Calculated properties

| Compound | Symmetry | System | Functional | Remark | Result | experimental value |
|---|---|---|---|---|---|---|
| MgCd2Se2Te | Imm2 | - | r2SCAN | - | heat of formation -0.89 eV/atom | - |
| CaLaZnIn | F-43m | - | sX-LDA | - | near-Fermi-level density of states (DOS, window half-width ≈ 0.2 eV) 0.439 states/eV per atom; ⟨v$_F$⟩ 4.997 10⁵ m/s | - |
| Sc4HfAg | P4/mmm | - | PET-OMat-S (machine-learned potential) | - | volume per atom 22.9 Å3/atom | - |
| Na$_2$GeBr$_2$Cl$_2$ | Cmmm | - | PET-OMat-S (machine-learned potential) | - | Voigt–Reuss–Hill shear modulus 8.82 GPa; Hill-averaged Young's modulus 22.34 GPa; maximum zone-centre phonon frequency ω$_{max}$ of the modelled cell 200.1 cm^-1; Poisson's ratio ν$_H$ in the Hill approximation 0.266; longitudinal acoustic velocity (polycrystalline average) 3.064 km s⁻¹; speed of sound (shear waves, polycrystal) 1.730 km s⁻¹ | - |
| LaYCN$_2$O$_2$ | P3m1 | - | PBEsol | - | calculated min. direct gap 3.883 eV | - |
| K$_2$LiBi | Cmcm | - | r2SCAN | - | volume per atom 37.4 Å3/atom | - |
| BaPdO$_3$ | P6$_3$22 | - | r2SCAN+D3(BJ) | - | calculated E$_g$ 1.97 eV | - |
| SiSn | P6$_3$mc | - | TPSS | - | volume per atom 27.5 Å3/atom | - |
| La$_3$Y$_3$Bi$_3$Te$_2$Se | Cm | under 2 GPa | HISS | - | volume per atom 30.7 Å3/atom | - |
| 2H-NbS$_2$ | - | -2.4% (0001) biaxial strain | BEEF-vdW | without LO-TO splitting | highest-frequency Γ mode without LO–TO splitting 408 cm^-1 | unstrained NbS2 (3-layer polytype, R3m): highest zone-centre phonon 450 cm⁻¹ (Raman spectroscopy) |
| Ti$_2$VCu | P4$_2$/mmc | - | BEEF-vdW | - | volume per atom 14.7 Å3/atom | - |
| ZrWS$_2$Te$_2$ | P3m1 | - | vdW-DF2 | - | near-Fermi-level density of states (DOS, window half-width ≈ 0.2 eV) 0.371 states/eV per atom | - |